| compound | space group | system | method | remark | result | measured |
|---|---|---|---|---|---|---|
| InAl$_3$O$_6$ | R3 | substitutional zinc impurity at the aluminum site (site 2 of 3), 1 out of 12 | PBE+D3(BJ) | - | calculated widest gap near the Fermi level 3.650 eV; calculated gap between filled and empty levels 0.000 eV | - |
| InGaAlAs3 | Imm2 | (010) surface, 10.4 Å film | GGA-PBE | - | mean distance to the nearest neighbour 2.508 Å; distance between the film's outermost nuclei 8.981 Å; shortest distance between two atoms 2.437 Å | - |
| β-Si3N4 | P63/m | (0001) surface, 4.4 Å film | MS2 | - | ionization energy 5.92 eV | - |
| In2AlP3 | P3m1 | neutral P vacancy (next to 3 Al and 1 In), 24-atom cell, from the pure elements | GGA-PBE | - | defect formation energy 3.41 eV | - |
| rock-salt PbSe | Fm-3m | (110) surface, 8.6 Å film | PBE+SOC | - | electron affinity 3.84 eV | PbSe (Fm-3m): electron affinity 4.2 eV |
| Co | Fm-3m | - | GGA-PBEsol | - | net moment 1.64 μB/atom | saturation moment per atom 1.7 μB (close-packed cubic) |
| strontium iron arsenide | I4/mmm | (101)-oriented surface, 11.1-Å-thick slab | GGA-PBEsol | doubtful | work function 4.42 eV | - |
| ZrTaN$_2$ | C2/m | (010)-oriented surface, 6.1-Å-thick slab | LDA | doubtful: it includes the strain energy of another functional's geometry | surface energy 2.94 J/m2 | - |
| Al$_2$PAs | P3m1 | (11$\bar{2}$0)-oriented surface, 7.9-Å-thick slab | GGA-PBE | - | surface energy 0.69 J/m2 | - |
| W$_4$Re | C2/m | - | GGA-PBE | - | shortest distance between two atoms 2.717 Å | - |
| γ-gallium monoselenide | - | - | LDA+SOC | - | calculated band gap 0.71 eV | band gap 2.01 eV (295 K, photoluminescence peak) |
| GeSi$_5$N$_8$ | I$\bar{4}$ | substitutional carbon impurity at the nitrogen site (next to 1 Ge and 2 Si), 1 out of 16 | GGA-PBE | - | substitution energy 2.70 eV | - |
| tetragonal copper monoiodide | - | - | LDA | - | mean electron mass 0.20 m_e | CuI (F-43m): electron mass 0.33 m_e (from emission band temperature shift, exciton-electron collision emission) |
| LiMgN | Pnma | (001) surface, 12.5 Å film | GGA-PBE | - | ionization energy 2.83 eV | - |
| LuYCo$_4$ | F$\bar{4}$3m | neutral vacancy on the cobalt sublattice, 24-atom host supercell | GGA-PBE | - | density of states within about 0.4 eV of the Fermi level 1.148 states/eV per atom; spin polarisation near the Fermi level -52.04 %; net spin moment of the cell 13.48 μB; largest spin moment on one atom 1.112 μB | - |
| In6Ga2Se5S3 | Pm | Br substituting for Se (site 1 of 5), 20% Br | revPBE+D3(BJ) | doubtful | net spin moment of the cell 0.000 μB; largest spin moment on one atom 0.000 μB | - |
| LaSc$_2$GaO$_6$ | R3 | - | MACE-MPA-0 (machine-learned potential) | - | elastic constant C44 58.91 GPa; highest zone-centre vibration of the computed cell 633.4 cm⁻¹; Poisson's ratio (Hill average) 0.312; longitudinal speed of sound in a polycrystal 6.547 km/s; transverse speed of sound in a polycrystal 3.419 km/s; elastic Debye temperature 493.0 K | - |
| ScInN$_2$ | R$\bar{3}$m | neutral vacancy on the nitrogen sublattice, 28-atom host supercell | r2SCANh | doubtful | net spin moment of the cell 0.500 μB; largest spin moment on one atom 0.022 μB | - |
| Cs3GaCl6 | Fm-3m | - | PET-OMat-S (machine-learned potential) | - | energy of formation -1.81 eV/atom | - |
| WMoSe$_4$ | P$\bar{6}$m2 | biaxially strained by +0.75% in the (0001) plane | PBE+D3(BJ) | - | calculated widest gap near the Fermi level 0.771 eV; calculated gap between filled and empty levels 0.771 eV | Mo0.5W0.5Se2 (monolayer, P63/mmc): optical gap 1.57 eV (monolayer, 300 K, photoluminescence) |
| Rh$_2$CoNiAl$_4$ | P4/mmm | - | r2SCAN+rVV10 | - | net moment 0.05 μB/atom | - |
| Mn | Fm-3m | (111) surface, 10.1 Å film | GGA-PBEsol | doubtful: it includes the strain energy of another functional's geometry | surface energy 2.96 J/m2 | - |
| AgPt | P4/mmm | - | GGA-PBE | - | volume 16.5 Å³/atom | - |
| Ga$_2$AlAs$_3$ | P3m1 | (11$\bar{2}$0)-oriented surface, 10.2-Å-thick slab | GGA-PBE | - | ionization energy 5.07 eV | - |